Computed values

crystal, symmetry, system, functional, remark, result, expt.
Zr2Pt2Se7Te, P3m1, uniaxially strained by +0.5% along [1-100], HSE06+D3(BJ), -, electronic density of states near the Fermi level (within about 0.4 eV) 0.154 states/eV per atom; strain energy 0.211 meV per atom; uniaxial stress σ (positive in tension) 0.610 GPa, -
Sn2GeSi9, P3m1, "[0001] axis strained by +2.4%, remaining dimensions unchanged", DFT-LDA, -, electronic density of states near the Fermi level (within about 0.4 eV) 0.138 states/eV per atom, -
Ti7MnGe4, C2/m, ε_biax = +1.6% in the (001) plane, DFT-LDA, -, electronic density of states near the Fermi level (within about 0.4 eV) 0.752 states/eV per atom, -
SnPbGe10, Cm, -, WC, -, electronic density of states near the Fermi level (within about 0.4 eV) 0.112 states/eV per atom, -
Ba2CoO3, Immm, -, GGA-PBEsol, -, electronic density of states near the Fermi level (within about 0.4 eV) 0.569 states/eV per atom; near-E_F spin polarization -79.77 %; highest Γ-point phonon frequency of the simulation cell 468.8 1/cm; largest local magnetic moment (spin contribution) 1.312 Bohr magnetons, -
Ga2AlNAs2, Cm, -, AM05, -, electronic density of states near the Fermi level (within about 0.4 eV) 0.042 states/eV per atom, -
Sc3Hf2ZrNi6, C2/m, -, SCAN+rVV10, -, electronic density of states near the Fermi level (within about 0.4 eV) 0.765 states/eV per atom, -
CeMnSi, P4/nmm, -, GGA-PBEsol, -, electronic density of states near the Fermi level (within about 0.4 eV) 1.977 states/eV per atom, -
Co4AlInGaGe, Pmm2, -, GGA-PBEsol, -, electronic density of states near the Fermi level (within about 0.4 eV) 0.588 states/eV per atom; near-E_F spin polarization 7.91 %; arithmetic mean of the Voigt and Reuss shear moduli 76.98 GPa; aggregate Young's modulus Y (VRH) 201.3 GPa; highest Γ-point phonon frequency of the simulation cell 320.8 1/cm; largest local magnetic moment (spin contribution) 0.602 Bohr magnetons, -
Mg3Al3Sb3SO2, Cm, -, r²SCAN+D3(BJ), doubtful: the cell's symmetry or starting geometry may have kept it from a lower structure, electronic density of states near the Fermi level (within about 0.4 eV) 0.075 states/eV per atom, -
Sr2Mg2PdPtSi4, C222, -, SCAN, -, electronic density of states near the Fermi level (within about 0.4 eV) 0.332 states/eV per atom, -
ordered Zr0.5Ti0.5Te3, Pm, -, optPBE-vdW, -, electronic density of states near the Fermi level (within about 0.4 eV) 0.350 states/eV per atom; ΔH_mix relative to ZrTe3 (P21/m) and TiTe3 (P21/m) 4.695 meV per atom, -
LaPt2Ag2, Fmmm, -, GGA-PBEsol, -, electronic density of states near the Fermi level (within about 0.4 eV) 0.390 states/eV per atom; highest Γ-point phonon frequency of the simulation cell 195.9 1/cm, -
Ti2As2TeSe, Imm2, -, BEEF-vdW, -, electronic density of states near the Fermi level (within about 0.4 eV) 0.245 states/eV per atom; ΔH_mix relative to TiAsTe (Immm) and TiAsSe (Immm) 19.23 meV per atom, -
Sn2SiC, Cm, -, GAM, -, electronic density of states near the Fermi level (within about 0.4 eV) 0.107 states/eV per atom, -
CaYRh4, F-43m, -, GGA-PBEsol, -, electronic density of states near the Fermi level (within about 0.4 eV) 0.857 states/eV per atom; arithmetic mean of the Voigt and Reuss shear moduli 65.66 GPa; aggregate Young's modulus Y (VRH) 173.0 GPa; second-order elastic constant C11 225.5 GPa; second-order elastic constant C12 124.7 GPa; second-order elastic constant C44 78.32 GPa, -
perovskite YRuO3, -, ε_biax = +0.8% in the (010) plane, GGA-PBEsol, -, electronic density of states near the Fermi level (within about 0.4 eV) 0.581 states/eV per atom; near-E_F spin polarization -30.15 %; largest local magnetic moment (spin contribution) 0.572 Bohr magnetons; strain energy 1.711 meV per atom; avg. in-plane stress (+ = tension) 2.971 GPa, "unstrained YRuO3 (Pnma): ordered moment 0.33 μB (for Ru, 1.7 K, neutron powder diffraction)"
Ni3In, P63/mmc, -, GGA-PBEsol, -, electronic density of states near the Fermi level (within about 0.4 eV) 1.171 states/eV per atom; near-E_F spin polarization -19.50 %; largest local magnetic moment (spin contribution) 0.180 Bohr magnetons, -
D019 titanium trialuminide, -, -, LAK, -, electronic density of states near the Fermi level (within about 0.4 eV) 0.509 states/eV per atom, -
Na3Eu2BiS6, C2/m, -, GGA-PBEsol, -, electronic density of states near the Fermi level (within about 0.4 eV) 0.987 states/eV per atom; near-E_F spin polarization 92.24 %; arithmetic mean of the Voigt and Reuss shear moduli 24.41 GPa; aggregate Young's modulus Y (VRH) 61.42 GPa; largest local magnetic moment (spin contribution) 6.351 Bohr magnetons; ΔH_mix relative to NaEuS2 (R-3m) and NaBiS2 (R-3m) 1.991 meV per atom, -
Ti2Mn2Al3Ga, I4mm, -, GGA-PBEsol, -, electronic density of states near the Fermi level (within about 0.4 eV) 0.722 states/eV per atom; near-E_F spin polarization -15.53 %; arithmetic mean of the Voigt and Reuss shear moduli 79.71 GPa; aggregate Young's modulus Y (VRH) 198.9 GPa; highest Γ-point phonon frequency of the simulation cell 346.7 1/cm; largest local magnetic moment (spin contribution) 2.311 Bohr magnetons, -
W2NbCN2, Imm2, -, r²SCAN+SOC, -, electronic density of states near the Fermi level (within about 0.4 eV) 0.334 states/eV per atom, -
MgCd3Zr4Zn4, I4mm, -, r²SCAN+SOC, -, electronic density of states near the Fermi level (within about 0.4 eV) 0.508 states/eV per atom; ΔH_mix relative to MgZrZn (P4/nmm) and CdZrZn (P4/nmm) -14.10 meV per atom, -
CoNi2, Fmmm, -, PBEsol+SOC, -, electronic density of states near the Fermi level (within about 0.4 eV) 1.212 states/eV per atom; largest local magnetic moment (spin contribution) 1.687 Bohr magnetons; maximum absolute m_orb over all atomic sites 0.068 Bohr magnetons, -